Computed values

- MgTi2Pd3 [P4/mmm]: HSE06 mean atomic volume 15.5 Å³ per atom
- Nb2O5 [C2/m], uniaxial [100] strain of +1.6%, laterally clamped: AM05 calculated direct band gap 2.660 eV [measured: unstrained Nb2O5 (orthorhombic, Pbam): band gap 3.5 eV]
- Ti2Cu [Fmmm]: r2SCAN+SOC mean atomic volume 15.2 Å³ per atom
- PbSn2Se3 [P-3m1]: PET-OMAD-S (machine-learned potential) (remark: without LO-TO splitting) highest phonon wavenumber at q = 0 (without LO–TO splitting) 149 cm^-1
- LaRu2GeP [I4mm], -1% (001) biaxial strain: r2SCAN+D3(BJ)-ATM DOS near EF (about ±0.2 eV) 0.437 states/eV per atom, energy relative to the unstrained structure 3.486 meV/atom, average in-plane stress (tensile positive) -3.111 GPa
- WPtNi [P4/nmm]: GAM E_f -0.02 eV atom⁻¹
- Li3Sr3P2Sb [P-62m]: vdW-DF2 Debye temperature from elastic constants 304.6 K
- NaAsS2 [R-3m]: mBEEF mean atomic volume 19.8 Å³ per atom [measured: NaAsS2 (P21/c): volume 23.00 Å³/atom (diffraction)]
- AuLi4 [I4/mmm], same cell size and shape as AuMg4: MS-B86bl DOS near EF (about ±0.2 eV) 0.373 states/eV per atom
- gamma′-Ni3Al [Pm-3m], +3.6% biaxial strain in the (110) plane: HSE06 lowest optical phonon frequency at Γ (imaginary shown as negative) 189.7 cm^-1
- HfZrPtS6 [P3m1], +1.5% (0001) biaxial strain: rVV10 energy relative to the unstrained structure 5.085 meV/atom, average in-plane stress (tensile positive) 2.456 GPa
- In4Al2AsSb5 [P3m1], +2% (0001) biaxial strain: HSE06 mean atomic volume 32.9 Å³ per atom